Q: What does r2SCAN give for CuInTe2 (I-42d)?
A: The formation energy is -0.37 eV per atom.
As measured, CuInTe2 (I-42d) has a formation enthalpy of -107.1 kJ/mol.

Task: estimate the r2SCAN+D4 result for the (0001) surface of Au2Sb3 (P63/mmc).
Answer: surface energy 0.30 J/m²

Task: estimate the RPBE result for the (0001) facet of rhombohedral AlFe8TaZr2 (R3m).
Answer: adsorption energy of N by RPBE -1.19 eV

Q: What does r2SCAN+D4 give for the (0001) facet of CY2 electride?
A: The surface energy is 0.93 J/m².

Q: What does HSE06 give for monoclinic SSe3Sn4 (Pm)?
A: The formation energy is -0.43 eV per atom.

Q: What does r2SCAN+rVV10 give for monoclinic GaO3Si (C2/c)?
A: The density is 4.38 g/cm³, the energy above competing phases is 178 meV/atom and the cohesive energy is 5.65 eV/atom.

Q: What does r2SCAN give for the (100) surface of La2GeS (I41/amd) (remark: on (100), O next to La, H to Ge and La)?
A: The barrier to splitting adsorbed H2O in r2SCAN is 0.50 eV, the transition-state energy for splitting H2O in r2SCAN is -0.32 eV and the energy of H2O's fragments side by side in r2SCAN is -1.15 eV.

Q: What does r2SCAN give for orthorhombic EuH2 (Pnma)?
A: The volume is 13.3 Å³ per atom.
In experiments on it, the volume is 14.20 Å³/atom (diffraction).

Q: What does HSE06, as a correction to r2SCAN+rVV10 give for the (100) facet of orthorhombic CdGaNO (Pca2_1)?
A: The ionisation energy by HSE06 is 6.17 eV and the electron affinity by HSE06 is 4.49 eV.

Task: estimate the r2SCAN result for tetragonal GeNi6V (P4/mmm) (elements: metals).
Answer: energy of the cheapest swap of two unlike atoms -0.56 eV

Task: estimate the r2SCAN result for Ne at an interstitial site (Ne_i) in hexagonal Co7W (P-6m2) (remark: with the framework broken).
Answer: binding energy of one added Ne atom -6.93 eV

Task: estimate the r2SCAN result for AgCo7Ge8Te8 (P1).
Answer: volume 18.5 Å³ per atom